TiP [P-6m2, hexagonal]; PBEsol; calculated energy band gap: 0.00 eV
Pb2SnTiO6 [P4mm, tetragonal], +2% biaxial strain in the (001) plane, other dimensions held; HSEsol; calculated smallest valence-to-conduction band gap at the same k-point: 3.297 eV
WMo2ReS8 [Imm2], +2.4% biaxial strain in the (010) plane, other dimensions held; PBE+D3(BJ); average distance from each atom to its closest neighbor: 2.406 Å; minimum first-shell distance around Mo: 2.415 Å; maximum distance from Mo to its first-shell neighbors: 2.417 Å
LiLaBi2O7 [I-4m2, tetragonal], +5.4% shear strain between [100] and [001]; PBE (remark: doubtful); mean density of states in a window of roughly ±0.4 eV centred on EF: 0.165 states/eV per atom
SrSnS3 [P63/mmc, hexagonal]; PBE+D3(BJ); average volume per atom: 24.9 Å3/atom
W; LDA; N(EF): 0.435 states/eV per atom; average vF: 8.576 10⁵ m/s; Hill shear modulus: 157.4 GPa; Young's modulus (Voigt–Reuss–Hill average): 409.9 GPa; single-crystal elastic constant C11: 580.2 GPa; single-crystal elastic constant C12: 227.7 GPa; vs expt.: shear modulus = 150 GPa, Young's modulus = 410 GPa (bcc), C11 = 501 GPa (bcc), C12 = 204.4 GPa (bcc, 298 K)
Pb4GeSe3Te2 [Cm, monoclinic], on the lattice of Pb4SnSe3Te2; HSE06; calculated smallest valence-to-conduction band gap at the same k-point: 0.767 eV
TiSi3C4 [Pmm2, orthorhombic]; GFN1-xTB (tight binding); average volume per atom: 12.1 Å3/atom
CoNi3Ge4 [Pm], -3% uniaxial strain along [001]; PBEsol; lattice parameter a: 5.312 Å; lattice constant b: 3.452 Å; c: 5.627 Å; theoretical density: 8.459 g/cm3; average distance from each atom to its closest neighbor: 2.315 Å; minimum first-shell distance around Ni: 2.304 Å
fluorite CaF2, -0.75% uniaxial strain along [110]; PBE+D3(BJ); average volume per atom: 13.6 Å3/atom; vs expt.: unstrained CaF2 (Fm-3m): volume = 13.59 Å³/atom (298 K, diffraction)
rhombohedral BiFeO3 [R3c, rhombohedral], +1% uniaxial strain along [0001]; PBEsol (remark: not the ground state; doubtful); E_strain: 0.365 meV/atom; uniaxial stress σ (positive in tension): 1.037 GPa
alpha-cristobalite-like CO2, -1.2% biaxial strain in the (001) plane; PBEsol; harmonic mean of the directional hole effective masses: 1.397 mₑ; E_strain: 2.679 meV/atom; direction-averaged in-plane stress σip (positive for tension): -4.160 GPa
WTiSi2 [Pmc21], +1% biaxial strain in the (001) plane; PBEsol; average volume per atom: 14.3 Å3/atom
ordered Sn0.125Si0.875 [P-4m2, tetragonal], on the lattice of GeSi7; GFN1-xTB (tight binding); single-crystal elastic constant C44: 39.63 GPa; ν (Hill average): 0.337; longitudinal wave velocity of the polycrystalline aggregate: 7.110 km/s; S-wave velocity of the polycrystalline material: 3.524 km/s; Debye temperature from elastic wave velocities: 418.7 K
AgTlSe2 [I-4m2, tetragonal]; r2SCAN+D4; E_form: -0.03 eV atom⁻¹
IrCoAl2 [Fm-3m, cubic]; r2SCAN; mean density of states in a window of roughly ±0.2 eV centred on EF: 0.357 states/eV per atom; average vF: 3.524 10⁵ m/s
SnPt2Se6 [P-3m1, trigonal], -0.8% uniaxial strain along [1-100]; PBE+D3(BJ); average strain perpendicular to the loading direction: 0.335 %
ordered GaTe0.5Se0.5 [R3m, rhombohedral]; LDA; bulk elastic modulus: 30 GPa
ordered Ga1.5Al1.5N2P [Cm, monoclinic]; PET-MAD-S 1.6 (machine-learned potential); bulk elastic modulus: 148 GPa
Fe3Ge [Pm-3m, cubic]; r2SCAN; net magnetic moment μ: 1.96 μ_B/atom; vs expt.: saturation moment per atom = 1.65 μB (cubic)
ordered ZnGa0.5In1.5O4 [R-3m, rhombohedral], +2.4% biaxial strain in the (0001) plane; r2SCAN; E_strain: 12.01 meV/atom; direction-averaged in-plane stress σip (positive for tension): 6.480 GPa
Ge2Si [C2/m, monoclinic]; PBE; Hill shear modulus: 51.32 GPa; Young's modulus (Voigt–Reuss–Hill average): 123.3 GPa; ν (Hill average): 0.201; HV (empirical estimate): 7.749 GPa; longitudinal wave velocity of the polycrystalline aggregate: 5.689 km/s
LaHF [F-43m, cubic], at 12 GPa; MACE-MPA-0 (machine-learned potential); average volume per atom: 14.2 Å3/atom
ordered Al0.5Sc0.25In0.25N [I-4m2, tetragonal]; PET-MAD-S 1.6+D3(BJ) (machine-learned potential); average volume per atom: 10.1 Å3/atom
Li2AgP [P63/mmc], at 1.5 GPa; r2SCAN; average volume per atom: 15.1 Å3/atom
ScGa2AlO6 [Cm, monoclinic], +4.5% biaxial strain in the (001) plane; HSEsol; calculated energy band gap: 4.49 eV
L10 NiFe [P4/mmm], +2.4% biaxial strain in the (001) plane, other dimensions held; LDA; mean density of states in a window of roughly ±0.2 eV centred on EF: 0.730 states/eV per atom; average vF: 4.044 10⁵ m/s; spin polarization near the Fermi level: -40.14 %; max. atomic spin moment ms: 2.534 μB; vs expt.: unstrained NiFe (alloy, Fm-3m): ordered moment = 2.6 μB (for Fe, neutron diffuse scattering)
ZrVN2 [P-6m2, hexagonal]; PBE; min. optical phonon freq. at Γ (imag. as negative): 162.7 cm⁻¹
Ag2In2SeTe3 [C2], +2.4% biaxial strain in the (001) plane, other dimensions held; PBEsol; E_strain: 10.15 meV/atom; direction-averaged in-plane stress σip (positive for tension): 2.202 GPa
TaW2 [Fmmm], +1.5% uniaxial strain along [010]; PBE; lattice parameter a: 3.202 Å; lattice constant b: 4.650 Å; c: 13.56 Å; theoretical density: 18.05 g/cm3; average distance from each atom to its closest neighbor: 2.743 Å; minimum first-shell distance around Ta: 2.796 Å
Ni2InSb3O8 [Ama2, orthorhombic]; r2SCAN; net magnetic moment μ: 0.00 μ_B/atom
ZnSnO3 [C2/m], +0.8% biaxial strain in the (100) plane; PET-OMat-S (machine-learned potential); E_strain: 0.851 meV/atom; direction-averaged in-plane stress σip (positive for tension): 1.349 GPa